Crystal  Space group  System  Functional  Remark  Result  expt.
Sc2Pd3Sn2  R3m  -  DFT (PBEsol)  without LO-TO splitting  ω_max(Γ) 230 cm-1  -
TiN  R3m  -  hybrid DFT (HSE06)  -  D(E) averaged from about 0.2 eV below to about 0.2 eV above E_F 0.089 states/eV per atom  -
Zr2GaN  R3m  -  DFT (PBEsol)  -  D(E) averaged from about 0.2 eV below to about 0.2 eV above E_F 0.395 states/eV per atom; average electron speed at the Fermi level 4.384 10⁵ m/s; G_H 95.58 GPa; Young's modulus (Voigt–Reuss–Hill average) 237.6 GPa; single-crystal elastic constant C11 282.9 GPa; single-crystal elastic constant C12 84.20 GPa  -
Sr2Li2SSeF2  P4mm  -  DFT (PBEsol)  -  single-crystal elastic constant C33 72.75 GPa; single-crystal elastic constant C44 35.72 GPa; ν_VRH 0.240; longitudinal acoustic velocity (polycrystalline average) 4.908 km/s; transverse sound velocity v_t of the polycrystalline aggregate 2.872 km/s; elastic-constant Debye temperature T_D 363.2 K  -
Al2TeSe4  I4/m  -1% uniaxial strain along [110]  SOGGA  -  lowest zone-centre optic mode frequency (negative when imaginary) 93.38 cm-1; average high-frequency dielectric constant 10.40; n_avg (long-wavelength limit, mean over directions) 3.225  -
TlScTe2  R3m  -  HISS  -  electron band mass 0.43 mₑ  -
KBO2  I-42d  -  DFT (PBEsol)  -  volume 9.9 Å3/atom  KBO2 (R-3c): volume 14.37 Å³/atom (diffraction)
Hf2SiGeO8  C222  -  DFT (LDA)  -  volume 11.5 Å3/atom  -
YAuSe2  R-3m  on the lattice of YAuS2  GW (G0W0@HSE06)  -  computed E_g^dir 3.552 eV  -
MgAgCl3  P-31m  -  DFT (r2SCAN)  without LO-TO splitting  ω_max(Γ) 297 cm-1  -
Ba3STe2  P-3m1  -  DFT (LDA)  -  formation enthalpy -1.92 eV/atom  -
TiTa2Cr  P4/mmm  -  RPA@r2SCAN  -  formation enthalpy 0.07 eV/atom  -